DFT results

We ran GGA-PBEsol on an In dopant on a Ti site (In_Ti) (site 2 of 2) in Ti2WHfO8 (space group Cmm2, No. 35) (1 out of 4) and found that its lattice constant a is 6.638 Å, its lattice constant b is 6.744 Å, its lattice constant c is 6.135 Å, its mean distance from the doped site to its 6 nearest neighbours is 2.160 Å and its change in volume per atom is 2.795 %.
We ran r2SCAN meta-GGA on an I dopant on a Te site (I_Te) (3-fold site) in a sheet of GeIn2Te4 (1 out of 16) and found that its lattice constant a is 4.268 Å, its height between the outermost atoms is 10.44 Å, its mean distance from the doped site to its 3 nearest neighbours is 3.094 Å and its change in area per atom is 0.680 %.
We ran GGA-PBEsol on Nb2TaN3 (space group P-6m2, No. 187) and found that its lattice constant a is 2.931 Å and its lattice constant c is 8.585 Å.
When Al substituting for Fe in L10 NiFe (space group P4/mmm) (1 in 16) is calculated with GGA-PBEsol, the lattice constant a is 2.479 Å, the lattice constant c is 3.525 Å, the mean distance from the doped site to its 12 nearest neighbours is 2.505 Å and the change in volume per atom is 0.551 %.
When Zn substituting for Al in GaAlAs2 (space group P3m1) (under -0.8% of biaxial strain in the (0001) plane, 1 in 9) is calculated with GGA-PBEsol, the lattice constant a is 3.979 Å, the lattice constant c is 6.638 Å, the mean distance from the doped site to its 4 nearest neighbours is 2.423 Å and the change in volume per atom is 0.180 %.
Experimentally, Bi2O2Se (I4/mmm) has a = 3.88, c = 12.16 Å (tetragonal layered). We ran GGA-PBE on Bi2O2Se (space group I4/mmm, No. 139) and found that its lattice constant a is 3.924 Å, its lattice constant c is 12.39 Å, its density is 9.204 g/cm³, its mean distance to the nearest neighbour is 2.536 Å and its shortest distance between two atoms is 2.341 Å.
We ran GGA-PBE on Pb substituting for Al (site 2 of 2) in dhcp Al (space group P63/mmc) (1 in 36) and found that its lattice constant a is 2.880 Å, its lattice constant c is 9.511 Å, its mean distance from the doped site to its 12 nearest neighbours is 2.994 Å and its change in volume per atom is 3.035 %.
When an As dopant on a Te site (As_Te) (site 4 of 4) in BiSbSeTe2 (space group Pm, No. 6) (12.5% As doping) is calculated with r2SCAN+D3(BJ), the lattice constant a is 7.299 Å, the lattice constant b is 4.211 Å, the lattice constant c is 10.31 Å, the mean distance from the doped site to its 6 nearest neighbours is 2.989 Å and the change in volume per atom is -4.172 %.
When Pb6SnSe7 (space group I4/mmm) is calculated with GGA-PBE, the lattice constant a is 4.382 Å and the lattice constant c is 43.38 Å.
We ran r2SCAN meta-GGA on VTiSi4 (space group P21/m, No. 11) and found that its lattice constant a is 6.807 Å, its lattice constant b is 3.552 Å and its lattice constant c is 6.931 Å.
When ordered GaTe0.5Se0.5 (space group P3m1, No. 156) is calculated with PBE+D3(BJ), the lattice constant a is 3.946 Å and the lattice constant c is 16.16 Å.
When Ge5Si (space group Imm2, No. 44) is calculated with GGA-PBE, the lattice constant a is 4.042 Å, the lattice constant b is 12.12 Å and the lattice constant c is 5.707 Å.
When a Hg dopant on an Al site (Hg_Al) in AlLaSrO4 (space group I4mm, No. 107) (1 out of 5) is calculated with r2SCAN meta-GGA, the lattice constant a is 3.817 Å, the lattice constant c is 12.77 Å, the mean distance from the doped site to its 6 nearest neighbours is 2.193 Å and the change in volume per atom is 4.896 %.
We ran GGA-PBEsol on Cd6S5Se (space group P-3m1, No. 164) and found that its lattice constant a is 3.848 Å and its lattice constant c is 18.89 Å.
When a two-dimensional crystal of AsSbSTe2 (+1.5% in-plane biaxial strain) is calculated with GGA-PBEsol, the lattice constant a is 4.058 Å and the height between the outermost atoms is 6.752 Å.
When a sheet of In2TeSe is calculated with GGA-PBEsol, the lattice constant a is 4.138 Å, the mean distance to the nearest neighbour is 2.731 Å, the height between the outermost atoms is 5.443 Å and the mean distance from Se to its 3 nearest neighbours is 2.675 Å.